Crystal	Space group	System	Functional	Mean atomic volume [Å³/atom]	expt.
antifluorite potassium sulphide	-	-	DFT (r2SCAN)	34	volume = 33.65 Å³/atom (diffraction)
zinc-blende ZnO	-	-1% axial strain in the [001] direction	PBE+D3(BJ)	12	unstrained ZnO (P63mc): volume = 11.90 Å³/atom (293 K, diffraction)
rubidium hexachloroplumbate	Fm-3m, No. 225	-	DFT-LDA	27	volume = 29.46 Å³/atom (diffraction)
BaNi2P2	I4/mmm, No. 139	-	DFT (PBE)	19	-
BeAlNi2	Fm-3m, No. 225	-	DFT (PBE)	11	-
CdGeO3 ilmenite	R-3	-	DFT-LDA	11	CdGeO3 (C2/c): volume = 13.41 Å³/atom (diffraction)
rock-salt barium sulphide	Fm-3m, No. 225	-	PBE+D3(BJ)	32	volume = 32.58 Å³/atom (diffraction)
zinc-blende GaP	F-43m	-	GFN1-xTB (tight binding)	23	volume = 20.24 Å³/atom (diffraction)
ZrInN2	P4/nmm, No. 129	m/n superlattice, m = 2, n = 2	DFT-LDA	12	-
MgCdS2	P3m1	-	DFT (PBEsol)	24	-
Al2GaN3	I4/mmm, No. 139	-	DFT (PBEsol)	9	-
K2HF	P4/mmm, No. 123	-	r²SCAN+rVV10	20	-